First-principles data

crystal	space group	case	measured	method	remark	magnetic moment per atom [μB per atom]
Cs3CoBr5	I4/mcm, No. 140	+2% biaxial strain parallel to (001), zero out-of-plane strain	-	GGA-PBE	-	0.3
Co3Cu3Cd2N2	P-4m2, No. 115	+2.4% (001) biaxial strain	-	GGA-PBE	-	0.2
Sr6Mn2Rh3O15	R32, No. 155	-	-	r²SCAN	-	0.0
MoSnO4	Cmmm	-	-	GGA-PBE	-	0.0
Ag2MnV3O8	P31c, No. 159	-	-	PBE+U	-	0.6
Ni4TiSnO8	F-43m	-	-	r²SCAN	not the ground state	0.6
Mn5Se8	C2/m, No. 12	-	-	LDA	-	0.2
CoAg	P-6m2, No. 187	-	-	LDA	-	0.8
CrFeBr6	-	sheet	-	revPBE	not the ground state	1.0
InGaCuO4	R3m, No. 160	[11-20] axis strained by +1.5%, remaining dimensions unchanged	-	r2SCAN+D4	-	0.1
Li7Mn4CoO12	C2, No. 5	-	-	r²SCAN	not the ground state	0.6
IrMoO4	Cmmm	-	-	LDA	not the ground state	0.0
MnCoPdNi	Pmm2	+4.5% biaxial strain in the (001) plane, other dimensions held	-	GGA-PBE	-	1.6
NiFe	R-3m	+0.5% biaxial strain in the (0001) plane	unstrained Fe0.5Ni0.5 (alloy, Fm-3m): saturation moment per atom 1.69 μB (experimental value quoted from Swartzendruber et al.)	r²SCAN	-	1.7
Mn2CuNiIn8	P422	-	-	PW91	-	0.0
Mn5FeSn2	Amm2	at 15 GPa	-	r²SCAN	-	1.4
Ca2CuVF10	P-1, No. 2	-	-	PBE+U	-	0.0
SbVSe4	P-6m2, No. 187	+2% (0001) biaxial strain	-	PBE+D2	-	0.2
La2RuCuSb4	P-4m2, No. 115	-	-	GGA-PBEsol	-	0.0
post-perovskite calcium iridate	-	P = 4 GPa	CaIrO3 (Cmcm) at ambient pressure: saturation moment per atom 0.008 μB (polycrystal, 5 K, SQUID magnetometry)	GGA-PBE	doubtful	0.1
CoMnO3	R-3, No. 148	-	saturation moment per atom 0.144 μB (ilmenite, extrapolated to 0 K and infinite field)	AM05	-	0.0
layered LiNiO2	R-3m	+1.6% biaxial strain in the (0001) plane, other dimensions held	-	GGA-PBEsol	-	0.2
La2TiFeO6	P4/mmm	-	-	revPBE	doubtful	0.2
LaYCo8B2	P6/mmm, No. 191	-	-	GGA-PBE	-	0.6